{"compound": "nevskite (BiSe)", "space_group": "P3̄m1", "system": "biaxial ε∥ = +1%, (0001) plane", "observed": "unstrained BiSe (Fm-3m): volume 26.87 Å³/atom (diffraction)", "method": "r2SCAN+D3(BJ)", "V/N [Å3/atom]": 30}
{"compound": "GeSiO₄", "space_group": "F4̄3m", "method": "PW91", "calculated smallest direct gap [eV]": 4.297}